First-principles data

[HSE06] TiS₃ (P2₁/m): V/N = 20.0 Å^3/atom [experimental value: volume 18.12 Å³/atom (293 K, diffraction)]